First-principles data

[DFT (PBE)] B3 ZnO: volume per atom = 12.5 Å3/atom [experiment: ZnO (P63mc): volume = 11.90 Å³/atom (298 K, diffraction)]
[PET-OMat-S (machine-learned potential)] MoFeGa2Ge2 in P-4m2, -0.8% [100] uniaxial strain: volume per atom = 16.1 Å3/atom